Calculated properties

CoCu5 intermetallic (Cmmm) was studied in HSE06, where its density of states within about 0.2 eV of the Fermi energy equals 0.246 states/eV per atom, its spin polarization near the Fermi level equals -8.58 % and its maximum local spin moment equals 2.000 μB.
Within PBEsol+DMFT, Cu2InMnSe4 (I-42m) is found to have a calculated band-gap energy of 0.00 eV.
MnSn4 (Fmmm) was studied in r2SCAN, where its heat of formation equals 0.05 eV atom⁻¹.
Within EAM (force field), FePtNi10 intermetallic (C2/m) (-2.4% uniaxial strain along [010], other dimensions held) is found to have a minimum optical phonon frequency ω_min at the Γ point (imaginary modes negative) of 82.88 cm^-1.
Experiment gives GaP (zincblende, F-43m) a bulk modulus of 88.2 GPa (ultrasonic). Within PBEsol, wurtzite GaP (P63mc) is found to have a bulk modulus of 85 GPa.
Measurements on InPO4 (Cmcm) find a bulk modulus of 97 GPa (powder, synchrotron XRD in a diamond anvil cell). InPO4 (F-43m) was studied in B3LYP, where its bulk modulus equals 96 GPa.
V4Mg2CN (P-3m1) was studied in SCAN, where its cell volume per atom equals 12.9 Å^3/atom.
Al2Ga2N3P (P3m1) (on the lattice of In2Al2N3P) was studied in r2SCAN (remark: without LO-TO splitting), where its maximum zone-center phonon frequency (no LO-TO splitting) equals 619 cm^-1.
the indium gallium phosphide InGa6P7 (R3m) was studied in HSE06, where its calculated lowest direct bandgap equals 2.031 eV.
Measurements on TiSi2 (Fddd) find a resistivity of 18 μΩ cm (bulk material, depends strongly on preparation). Within r2SCAN, C54 TiSi2 (Fddd) is found to have a resistivity ρ at 300 K of 11.2 μΩ cm.
BaY intermetallic (P-6m2) was studied in PBEsol, where its volumetric mass density equals 4.810 g/cc, its average nearest-neighbor distance equals 3.784 Å, its length of lattice vector a equals 3.784 Å, its unit cell dimension c equals 6.299 Å and its Y-site bond length averaged over the 12 nearest neighbours equals 3.808 Å.
Within MACE-MPA-0 (machine-learned potential), the rubidium thallium indium oxide Rb2TlInO4 (P2/m) (remark: without LO-TO splitting) is found to have a maximum zone-center phonon frequency (no LO-TO splitting) of 422 cm^-1.
Within HISS, V5Mo intermetallic (P-3m1) (remark: doubtful: it relaxed to a cell whose proportions differ from the given one's by over 8%; without LO-TO splitting) is found to have a maximum zone-center phonon frequency (no LO-TO splitting) of 313 cm^-1.
Within r2SCAN, Mo2CoB2 (Immm) (+1% biaxial strain in the (001) plane, other dimensions held) is found to have a minimum optical phonon frequency ω_min at the Γ point (imaginary modes negative) of 211.4 cm^-1.
the platinum palladium silicide Pt3PdSi2 (C222) was studied in OFR2, where its cell volume per atom equals 15.3 Å^3/atom.
CaIrNiSi2 (I-4m2) was studied in vdW-DF2, where its second-order elastic constant C33 equals 164.1 GPa, its second-order elastic constant C44 equals 62.11 GPa, its Poisson's ratio νH in the Hill approximation equals 0.314, its isotropic aggregate VP equals 4.869 km/s, its S-wave velocity of the polycrystalline material equals 2.535 km/s and its Debye temperature from elastic wave velocities equals 325.9 K.
Within SevenNet-l3i5+D3(BJ) (machine-learned potential), zinc-blende BeS is found to have a cell volume per atom of 13.9 Å^3/atom.
HfZn intermetallic (P4/nmm) was studied in MACE-MPA-0 (machine-learned potential) (remark: without LO-TO splitting), where its maximum zone-center phonon frequency (no LO-TO splitting) equals 149 cm^-1.
AlB2-type MgB2 was studied in PBEsol (remark: without LO-TO splitting), where its maximum zone-center phonon frequency (no LO-TO splitting) equals 692 cm^-1.
TiNb2Sn intermetallic (P42/mmc) was studied in MACE-MPA-0 (machine-learned potential), where its minimum optical phonon frequency ω_min at the Γ point (imaginary modes negative) equals 85.55 cm^-1.
Within r2SCAN, PtRh2Al4 intermetallic (Cmmm) is found to have a volumetric mass density of 8.110 g/cc, an average nearest-neighbor distance of 2.567 Å, a length of lattice vector a of 5.801 Å, a b lattice parameter of 8.525 Å, a unit cell dimension c of 4.213 Å and a Pt-site bond length averaged over the 12 nearest neighbours of 2.716 Å.
Within MACE-MPA-0 (machine-learned potential), Zr4CB3 (P2/m) (remark: without LO-TO splitting) is found to have a maximum zone-center phonon frequency (no LO-TO splitting) of 468 cm^-1.
Dy2CN2O2 (P-3m1) was studied in r2SCAN, where its density of states within about 0.2 eV of the Fermi energy equals 1.467 states/eV per atom, its spin polarization near the Fermi level equals -100 % and its maximum local spin moment equals 4.830 μB.
Within r2SCAN, MgSrAu2Zn2 (P-3m1) is found to have a heat of formation of -0.57 eV atom⁻¹.
Within r2SCAN+rVV10, Co4Ca2B4ON (Cmmm) is found to have a density of states within about 0.4 eV of the Fermi energy of 0.502 states/eV per atom.
In the lab, unstrained In2S3 (R-3c) shows a volume of 21.83 Å³/atom (diffraction). Within PBEsol+D3(BJ), the indium sulfide In2S3 (Imm2) (+2% uniaxial strain along [100]) is found to have a cell volume per atom of 24.1 Å^3/atom.
Tl2PbICl3 (Cm) was studied in MVS (remark: doubtful), where its hole effective mass (harmonic mean over directions) equals 0.990 mₑ.
HgCu4 intermetallic (I4/m) (+1% uniaxial strain along [110]) was studied in r2SCAN, where its calculated band-gap energy equals 0.00 eV.
K4H4TeS3 (P1) was studied in rev-vdW-DF2 (remark: doubtful: it includes the strain energy of another functional's geometry), where its alloy formation enthalpy from the P1 parent compounds KHTe and KHS equals 9.389 meV per atom.
AuBO2 (Fmmm) was studied in r2SCAN, where its cell volume per atom equals 14.0 Å^3/atom.
Within B3PW91, Y2O2Te (I4/mmm) (+1.6% biaxial strain in the (110) plane) is found to have a calculated band-gap energy of 2.12 eV.
AuCd-type PtMo (+1% uniaxial strain along [001], other dimensions held) was studied in PBEsol, where its minimum optical phonon frequency ω_min at the Γ point (imaginary modes negative) equals 94.52 cm^-1.